Calculated properties

According to SevenNet-l3i5 (machine-learned potential), SrAl2PbO6 (space group P4/mmm) has a minimum optical phonon frequency ω_min at the Γ point (imaginary modes negative) of -87.38 cm-1.

At the DFT-PBEsol level, tetragonal Ga₂Pt₈Te (space group P4/mmm, #123) shows an E_form of -0.34 eV atom⁻¹.

When unstrained IrO2 (P42/mnm) is measured, the volume is 10.68 Å³/atom (diffraction). At the DFT-PBEsol level, tetragonal IrO₂ (space group P4₂/mnm, #136) ((110) in-plane biaxial strain of +1%) shows a cell volume per atom of 10.8 Å3/atom.

At the DFT-PBEsol level, orthorhombic Al₂AsP (space group Pmn2₁, #31) (lattice parameters set to Ga₂PAs values) shows a minimum optical phonon frequency ω_min at the Γ point (imaginary modes negative) of 69.24 cm-1, an ε∞ (isotropic average) of 8.958 and a directionally averaged long-wavelength refractive index of 2.993.

At the DFT-PBEsol level, tetragonal BGaP₂ (space group P-4m2, #115) shows an a of 3.470 Å, a unit-cell parameter c of 5.131 Å, a density of 3.828 g/cc, a mean nearest-neighbour (NN) spacing of 2.102 Å, a shortest Ga nearest-neighbour distance of 2.290 Å and a distance from gallium to the furthest atom in its first coordination sphere of 2.290 Å.

According to DFT-PBEsol, monoclinic Cu₂MgO₄Zn (space group Pm, #6) has a ⟨d⟩ from the Cu site to its 4 NNs of 1.949 Å.

Experimentally, AgCl2Cs (Cmcm) has a volume of 29.84 Å³/atom (diffraction). According to DFT-PBEsol, orthorhombic AgCl₂Cs (space group Cmcm, #63) has a cell volume per atom of 28.6 Å3/atom.

At the PET-OMat-S (machine-learned potential) level, monoclinic Co₃PtSi₄ (space group Pm, #6) (remark: without LO-TO splitting) shows a highest phonon wavenumber at q = 0 (without LO–TO splitting) of 438 cm-1.